MoNbBa<sub>2</sub>O<sub>6</sub> [#225] by hybrid DFT (HSE06) → net magnetic moment 0.0 μB per atom
Ga<sub>3</sub>VO<sub>12</sub>H<sub>12</sub> [#1] by r2SCAN+rVV10 (remark: the magnetic order is undecided) → largest atomic moment 1.54 μB, magnetisation 0.12 T, lead of parallel spins over the best other order 0.0 meV per magnetic atom
Zr<sub>3</sub>LuC [#221] by DFT (r2SCAN) → volume 21 Å³ per atom
PtCa [#221] by DFT (r2SCAN) → shear modulus 22 GPa, Young's modulus 59 GPa
ordered Mg<sub>0.25</sub>Zn<sub>0.75</sub>S [#121] by r2SCANh → volume 20 Å³ per atom
ScCu<sub>3</sub>Rb<sub>2</sub>F<sub>12</sub> [#1] by DFT (r2SCAN) → formation energy -2.7 eV per atom
Mn2FeBe3 [Cm] by DFT (r2SCAN) → net magnetic moment 0.0 μB per atom
VScAs<sub>2</sub>Te<sub>2</sub> [#44] by DFT (r2SCAN) → density 6.37 g/cm³, energy above competing phases 173 meV/atom, cohesive energy 3.82 eV/atom, states at Fermi level 0.03 per eV per atom
LiLaTa2O7 [I-4m2] by DFT (r2SCAN) → bulk modulus 79 GPa
LiFePt2 [I4/mmm] by DFT (r2SCAN) → formation energy -0.5 eV per atom
SnCo<sub>4</sub>Zr<sub>3</sub> [#139] by DFT (r2SCAN) → lead of parallel spins over the best other order 59 meV per magnetic atom
RhCaBaH<sub>5</sub> [#44] by DFT (r2SCAN) → net magnetic moment 0.0 μB per atom
BeMn [#221] by DFT (r2SCAN) → net magnetic moment 1.4 μB per atom
tetragonal WBaO<sub>4</sub> by r2SCANh → computed least direct gap 6.22 eV, density 6.36 g/cm³, energy above competing phases -92 meV/atom [expt.: density = 6.35 g/cm³ (tetragonal)]
Re<sub>2</sub>CuO<sub>8</sub> [#2] by r2SCAN+rVV10 → net magnetic moment 0.1 μB per atom [expt.: Re2CuO8 (C2/m): saturation moment per atom = 0.09091 μB (powder, 2 K, VSM M-H curve to 9 T)]
Pb<sub>4</sub>SbF<sub>11</sub> [#79] by hybrid DFT (HSE06) → computed least direct gap 5.80 eV
Li2ZrSiO5 [P4/nmm] by r2SCAN+D4 → density 3.62 g/cm³, energy above competing phases 61 meV/atom
Ni<sub>8</sub>Ta [#139] by DFT (r2SCAN) → net magnetic moment 0.3 μB per atom
UCs<sub>2</sub>O<sub>4</sub> [#139], gap: HSE06, wavelength: 589, thickness: 500 by HSE06, changed by as much as spin-orbit coupling changes PBE's → computed band gap with spin-orbit coupling 3.20 eV
AlTlCs<sub>2</sub>H<sub>6</sub> [#225] by PBE0 → computed least direct gap 3.30 eV, density 4.82 g/cm³
FeThBr6 [P-1] by r2SCAN+U → computed band gap 2.9 eV
NH4CdCl3-type HfSrSe<sub>3</sub> by DFT (PBE) → volume 26 Å³ per atom
Cr<sub>2</sub>Li<sub>3</sub>O<sub>5</sub> [#1] by r2SCAN+U (remark: the magnetic order is undecided) → largest atomic moment 2.31 μB, magnetisation 0.68 T, lead of parallel spins over the best other order 1.9 meV per magnetic atom
Cd<sub>2</sub>IrCe [#63] by DFT (r2SCAN) → largest atomic moment 0.54 μB, magnetisation 0.00 T, size of the spin polarisation at Fermi level 0.0 %, lead of parallel spins over the best other order -4 meV per magnetic atom